Calculated properties

We ran PBE+D3(BJ) on orthorhombic SiSe2 (space group Ibam) and found that its density is 3.806 g/cm3, its average nearest-neighbour interatomic distance is 2.297 angstrom, its cell parameter a is 5.858 angstrom, its unit-cell edge length b is 9.490 angstrom, its c is 5.839 angstrom and its avg. NN distance at the Se site (2 neighbors) is 2.297 angstrom. Experiment gives SiSe2 (Ibam) a density of 3.65 g/cm³ and a = 5.998 Å (structure determination, on the paper's own axes).
We ran PBE on Ti3Sb (space group Pm-3n) (-0.8% uniaxial strain along [001]) and found that its density is 6.227 g/cm3, its average nearest-neighbour interatomic distance is 2.674 angstrom, its d_min(Sb–first shell) is 2.902 angstrom, its maximum distance from Sb to its first-shell neighbors is 2.921 angstrom and its average transverse strain is 0.229 %.
When AlO₂Rb (space group Fd3̄m) ((110)-plane biaxial strain: +3%) is calculated with PBE, the density is 3.443 g/cm3, the average nearest-neighbour interatomic distance is 2.168 angstrom, the d_min(Al–first shell) is 1.764 angstrom, the maximum distance from Al to its first-shell neighbors is 1.801 angstrom and the lattice strain Δd/d0 of the (110) planes is -1.695 %.
We ran PBEsol on calcite-type BCrO₃ and found that its density is 4.318 g/cm3, its average nearest-neighbour interatomic distance is 1.503 angstrom, its cell parameter a is 4.568 angstrom, its c is 14.15 angstrom and its avg. NN distance at the Cr site (6 neighbors) is 1.986 angstrom. In the lab, BCrO3 (R-3c) shows a = 4.573, c = 14.23 Å (diffraction).
When AlNi (space group R3̄m) is calculated with PBE, the density is 5.642 g/cm3, the average nearest-neighbour interatomic distance is 2.509 angstrom, the cell parameter a is 2.731 angstrom, the c is 11.71 angstrom and the shortest interatomic distance involving Ni is 2.509 angstrom. When AlNi (Pm-3m) is measured, the density is 5.86 g/cm³.
We ran r2SCAN on AlO₃Y (space group P3m1) and found that its density is 4.462 g/cm3, its average nearest-neighbour interatomic distance is 1.952 angstrom, its cell parameter a is 3.306 angstrom, its c is 6.444 angstrom and its avg. NN distance at the Al site (4 neighbors) is 1.884 angstrom. As measured, AlO3Y (orthorhombic perovskite, Pnma) has a density of 5.35 g/cm³.
When Al₈As₄NSb₃ (space group P3m1) is calculated with PBEsol, the density is 3.954 g/cm3, the average nearest-neighbour interatomic distance is 2.411 angstrom, the cell parameter a is 4.035 angstrom, the c is 26.65 angstrom and the average distance from the Al site to its first coordination shell is 2.476 angstrom.
We ran LDA on Al₇Ni₃ (space group Im3̄m) and found that its density is 4.317 g/cm3, its average nearest-neighbour interatomic distance is 2.418 angstrom, its cell parameter a is 8.250 angstrom and its avg. NN distance at the Ni site (9 neighbors) is 2.428 angstrom.
We ran PBE on BaSiO2S (space group P4/mmm) and found that its density is 5.136 g/cm3, its average nearest-neighbour interatomic distance is 2.237 angstrom, its cell parameter a is 4.035 angstrom, its c is 4.557 angstrom and its avg. NN distance at the Si site (4 neighbors) is 2.017 angstrom.
We ran PBE on CO₈SiSn₂ (space group C2) and found that its density is 3.925 g/cm3, its average nearest-neighbour interatomic distance is 1.598 angstrom, its cell parameter a is 6.892 angstrom, its unit-cell edge length b is 6.801 angstrom, its c is 7.321 angstrom and its lattice angle β of the conventional cell is 90.95 °.
We ran r2SCAN on Sb (space group P4/mmm) and found that its density is 6.863 g/cm3, its average nearest-neighbour interatomic distance is 3.085 angstrom, its cell parameter a is 3.090 angstrom, its c is 3.085 angstrom and its shortest interatomic distance involving Sb is 3.085 angstrom. When Sb (R-3m) is measured, the density is 6691 kg/m³ (293 K).
We ran r2SCAN on Ta6GeSi (space group Pm-3) (-2% biaxial strain in the (001) plane) and found that its density is 14.97 g/cm3, its average nearest-neighbour interatomic distance is 2.590 angstrom, its d_min(Ge–first shell) is 2.820 angstrom, its maximum distance from Ge to its first-shell neighbors is 2.890 angstrom and its lattice strain Δd/d0 of the (001) planes is 1.644 %.
When CSi (space group P6̄m2) (initially WC-type) is calculated with rev-vdW-DF2, the density is 3.645 g/cm3, the average nearest-neighbour interatomic distance is 2.095 angstrom, the cell parameter a is 2.860 angstrom, the c is 2.579 angstrom and the shortest interatomic distance involving Si is 2.095 angstrom. When CSi (hexagonal, P63mc) is measured, the density is 3.2 g/cm³ (300 K).
We ran PBEsol on MoNbV₄ (space group F4̄3m) and found that its density is 7.596 g/cm3, its average nearest-neighbour interatomic distance is 2.617 angstrom, its cell parameter a is 7.002 angstrom and its avg. NN distance at the Nb site (16 neighbors) is 2.935 angstrom.
We ran PBE on C₂PbSi₂Sn (space group Imm2) and found that its density is 5.976 g/cm3, its average nearest-neighbour interatomic distance is 2.097 angstrom, its cell parameter a is 3.126 angstrom, its unit-cell edge length b is 3.276 angstrom, its c is 22.04 angstrom and its avg. NN distance at the Pb site (2 neighbors) is 2.912 angstrom.
We ran PBEsol on HfNiSi₄ (space group P2/c) (at 9 GPa) and found that its density is 7.344 g/cm3, its average nearest-neighbour interatomic distance is 2.456 angstrom, its d_min(Ni–first shell) is 2.354 angstrom, its maximum distance from Ni to its first-shell neighbors is 2.592 angstrom and its relative volume change is -9.909 %.
We ran PBEsol on ordered PdGe₀.₅Si₀.₅ (space group Pmn2₁) and found that its density is 8.573 g/cm3, its average nearest-neighbour interatomic distance is 2.460 angstrom, its cell parameter a is 3.492 angstrom, its unit-cell edge length b is 5.661 angstrom, its c is 6.145 angstrom and its avg. NN distance at the Pd site (10 neighbors) is 2.687 angstrom.
When Mo₂N₃Nb (space group P6̄) is calculated with r2SCAN, the density is 8.188 g/cm3, the average nearest-neighbour interatomic distance is 2.036 angstrom, the cell parameter a is 5.146 angstrom, the c is 2.891 angstrom and the average distance from the Mo site to its first coordination shell is 2.093 angstrom.
We ran PBE on FeMnO₆Sc₂ (space group Fm3̄m) and found that its density is 4.801 g/cm3, its average nearest-neighbour interatomic distance is 2.010 angstrom, its cell parameter a is 7.432 angstrom and its avg. NN distance at the Sc site (12 neighbors) is 2.628 angstrom.
When N₃TaTiW (space group P6̄) is calculated with PBEsol, the density is 11.87 g/cm3, the average nearest-neighbour interatomic distance is 2.050 angstrom, the cell parameter a is 5.101 angstrom, the c is 2.823 angstrom and the avg. NN distance at the Ti site (6 neighbors) is 2.113 angstrom.
We ran PBE on BaMgN₄Ta₂ (space group I4̄m2) and found that its density is 8.905 g/cm3, its average nearest-neighbour interatomic distance is 2.151 angstrom, its cell parameter a is 4.726 angstrom, its c is 9.676 angstrom and its avg. NN distance at the Ba site (6 neighbors) is 2.507 angstrom.
When ordered In₀.₅Al₀.₅Bi (space group R3m) is calculated with PBEsol, the density is 6.660 g/cm3, the average nearest-neighbour interatomic distance is 2.789 angstrom, the cell parameter a is 4.621 angstrom, the c is 22.64 angstrom and the avg. NN distance at the Bi site (4 neighbors) is 2.831 angstrom.
When C₃GeSnTa₃ (space group R3m) is calculated with PBEsol, the density is 9.973 g/cm3, the average nearest-neighbour interatomic distance is 2.133 angstrom, the cell parameter a is 3.344 angstrom, the c is 39.72 angstrom and the average distance from the Ta site to its first coordination shell is 2.057 angstrom.
We ran PBEsol on rhombohedral KNbO₃ and found that its density is 4.663 g/cm3, its average nearest-neighbour interatomic distance is 2.072 angstrom, its cell parameter a is 5.655 angstrom, its c is 6.944 angstrom and its avg. NN distance at the K site (6 neighbors) is 2.791 angstrom. As measured, KNbO3 (Amm2) has a density of 4.59 g/cm³ (298 K).